sodium sulfide Na2S (space group Pnma), (001)-oriented surface, 12.5 Å film
functional: DFT (PBE)
calculated minimum direct band gap: 1.938 eV

δ-TiH2, Pb-on-Ti substitution (Pb_Ti), 1 in 8
functional: r2SCAN meta-GGA
density of states N(E) averaged over approximately E_F ± 0.4 eV: 0.449 states/eV per atom

thallium oxide Tl2O (space group R-3m), free-standing 2D crystal, 2 layers
functional: HSE06 hybrid DFT
electron affinity: 3.82 eV

Ge4STe2Se (space group Pm)
functional: rVV10
remark: doubtful
harmonic mean of the directional hole effective masses: 0.627 m_0

Cd3Hg3Se5Te (space group P3m1), neutral vacancy on the Se sublattice (V_Se) (site 5 of 5), 36-atom cell, from the pure elements
functional: SevenNet-0+D3(BJ) (machine-learned potential)
defect formation enthalpy ΔH_f: 1.41 eV

titanium cobalt palladium germanide Ti3CoPd2Ge3 (space group Amm2)
functional: DFT (PBE)
remark: without LO-TO splitting
ω_max(Γ): 276 cm^-1

B2 LaHg (110), 13.8 Å film
functional: DFT (PBEsol)
workfunction: 2.26 eV

Ta3NbO10 (space group Pm), neutral Nb interstitial, 28-atom cell, from the pure elements
functional: DFT-LDA
defect formation enthalpy ΔH_f: 2.24 eV

rock-salt PbSe (110) (space group Fm-3m), 11.0 Å film
functional: HSE06 hybrid DFT
calculated electronic band gap: 0.54 eV
measured: bulk PbSe (Fm-3m): band gap 0.27 eV (approximate)

Cr-Au compound CrAu4 (space group I4/m), (110)-oriented surface, 9.3 Å film
functional: DFT (PBE)
calculated electronic band gap: 0.00 eV

lithium copper oxide Li2CuO2 (space group Immm), (010)-oriented surface, 5.5 Å film
functional: DFT (PBE)
density of states N(E) averaged over approximately E_F ± 0.2 eV: 0.685 states/eV per atom

C (space group R-3m), free-standing 2D crystal, 3 layers
functional: r2SCAN+rVV10
mean nearest-neighbour distance: 1.419 angstrom
out-of-plane distance between the outermost atoms: 6.960 angstrom
average interlayer distance d: 3.480 angstrom

GeSi3O8 (space group C2), neutral Cu in an interstitial position (Cu_i), 24-atom cell, from the pure elements
functional: DFT (PBEsol)
defect formation enthalpy ΔH_f: 3.11 eV

Ge2Si3 (space group Cm)
functional: r2SCAN meta-GGA
a: 12.96 angstrom
unit-cell edge length b: 3.907 angstrom
c lattice constant: 9.563 angstrom

NaLiTaNbO6 (space group R3)
functional: LAK
remark: doubtful: it includes the strain energy of another functional's geometry
Li2TaNbO6–Na2TaNbO6 mixing energy (R3 endmembers as reference): 13.30 meV atom⁻¹

H-phase Ti2AlC, neutral Al-on-Ti antisite (Al_Ti), 32-atom cell, from the pure elements
functional: DFT (PBE)
defect formation enthalpy ΔH_f: 1.81 eV

lithium iodide LiI (space group Fm-3m), (001)-oriented surface, 5.9 Å film
functional: RPBE
electron affinity: 1.29 eV
measured: LiI (Fm-3m): electron affinity 1.4 eV

ilmenite TiFeO3
functional: PBE+U
net spin moment: 0.80 μ_B/atom

GeSi2N4 (space group Cc), neutral vacancy on the Si sublattice (V_Si) (site 2 of 2), 28-atom cell
functional: LAK
net spin magnetic moment per cell: 4 μB
largest atomic spin magnetic moment: 0.554 μB

hcp In (0001) (space group P63/mmc), 15.8 Å film
functional: r2SCAN meta-GGA
density of states N(E) averaged over approximately E_F ± 0.2 eV: 0.466 states/eV per atom

zinc-blende CdTe (space group F-43m), (110) surface, 11.7 Å film
functional: r2SCAN meta-GGA
remark: doubtful: it includes the strain energy of another functional's geometry
surface energy σ: 0.28 J m⁻²

tin silicide Sn2Si (space group Imma), Al-on-Sn substitution (Al_Sn) (next to 4 Sn), 1 in 20
functional: MS2
remark: doubtful: it includes the strain energy of another functional's geometry
energy of substitution: 0.09 eV

hafnium niobium zirconium oxide HfNbZr2O8 (space group Fmm2)
functional: DFT (PBE)
remark: doubtful: the average over energy may be far from the value at the Fermi level itself, and can even change the other way
density of states N(E) averaged over approximately E_F ± 0.4 eV: 0.334 states/eV per atom

InGa2As2Sb (11-20) (space group P3m1), 8.5 Å film
functional: r2SCAN meta-GGA
surface energy σ: 0.41 J m⁻²

In3GaO6 (space group R3)
functional: PET-OMat-S (machine-learned potential)
In2O3–Ga2O3 mixing energy (R-3c endmembers as reference): 19.75 meV atom⁻¹

Cd3SSe2 (space group P-3m1), Sb-on-S substitution (Sb_S), 1 in 4
functional: DFT-LDA
density of states N(E) averaged over approximately E_F ± 0.4 eV: 0.268 states/eV per atom

Y4O4TeSe (space group Cmmm)
functional: DFT (PBE)
remark: doubtful: it includes the strain energy of another functional's geometry
formation energy from the elements: -3.00 eV atom⁻¹

rock-salt HfN (001), 6.8 Å film
functional: DFT (PBEsol)
workfunction: 2.35 eV
measured: HfN (Fm-3m): work function 3.7 eV

orthorhombic Ni3Sn2 (100), 3.5 Å film
functional: r2SCAN meta-GGA
workfunction: 4.36 eV

TaTe4 (space group C2/c), Ti substituting for Ta, 1 in 6
functional: PET-MAD-S 1.6 (machine-learned potential)
energy of substitution: -1.25 eV

Sn2S3Te (space group R-3m), neutral H in an interstitial position (H_i), 24-atom cell, from the pure elements
functional: SevenNet-l3i5 (machine-learned potential)
defect formation enthalpy ΔH_f: 0.05 eV

clinopyroxene MgGeO3 (001), 7.7 Å film
functional: PBE+D3(BJ)
calculated electronic band gap: 1.65 eV
measured: bulk MgGeO3 (Pbca): optical gap 5.68 eV (polycrystal, 295 K, diffuse reflectance)